{"formula": "tetragonal Ga-Cu compound GaCu2", "sg": "I4/mmm", "xc": "PET-MAD-S 1.6 (machine-learned potential)", "elastic modulus C11 [GPa]": 120.4, "elastic modulus C12 [GPa]": 123.0, "elastic modulus C13 [GPa]": 108.3, "elastic modulus C33 [GPa]": 164.1, "elastic modulus C44 [GPa]": 84.04}
{"formula": "paraelectric LiTaO3", "xc": "GGA-PBEsol", "volume [Å3/atom]": 10.6, "experiment": "LiTaO3 (R3c): volume = 10.57 Å³/atom (293 K, diffraction)"}
{"formula": "trigonal NbW2Mo3C6 (niobium tungsten molybdenum carbide)", "sg": "P3m1", "xc": "r²SCAN", "a-axis length [Å]": 2.935, "c-axis length [Å]": 17.04, "volumetric mass density [g cm⁻³]": 10.72, "mean nearest-neighbour distance [Å]": 2.195, "minimum distance from Mo to its nearest neighbors [Å]": 2.167, "maximum first-shell bond length around molybdenum [Å]": 2.220}
{"formula": "trigonal Cd2HgS3 (cadmium mercury sulfide)", "sg": "P3m1", "case": "ε_biax = +2% in the (0001) plane", "xc": "Stillinger-Weber (force field)", "volume [Å3/atom]": 25.6}
{"formula": "tetragonal Ti-Ta-Nb-Co compound TiTaNbCo9", "sg": "P4mm", "xc": "PET-OMat-S (machine-learned potential)", "GH [GPa]": 107.6, "Young's modulus (Voigt–Reuss–Hill average) [GPa]": 275.4, "elastic modulus C11 [GPa]": 291.8, "elastic modulus C12 [GPa]": 167.5, "elastic modulus C13 [GPa]": 166.6, "elastic modulus C33 [GPa]": 291.1}
{"formula": "rhombohedral In7P2As5", "sg": "R3m", "xc": "PET-OMat-S (machine-learned potential)", "lowest zone-center optical phonon frequency (negative if imaginary) [cm^-1]": 25.63}
{"formula": "monoclinic Ti4NbN5 (titanium niobium nitride)", "sg": "C2/m", "case": "uniaxial strain ∥ [100]: +2%, transverse dimensions constant", "xc": "GFN1-xTB (tight binding)", "energy relative to the unstrained structure [meV per atom]": 4.047, "uniaxial stress (tension positive) [GPa]": 7.170}
{"formula": "orthorhombic Al4P3N", "sg": "Amm2", "xc": "GGA-PBE", "ΔHf [eV/atom]": -0.61}